When the (11-20) surface of ordered In0.5Ga0.5N [R3m] (5.1-Å-thick slab) is calculated with HSE06@PBE, the calculated minimum direct band gap is 1.512 eV. Experiment gives In0.5Ga0.5N (alloy, wurtzite, P63mc) a band gap of 1.75 eV (film, 295 K, optical absorption).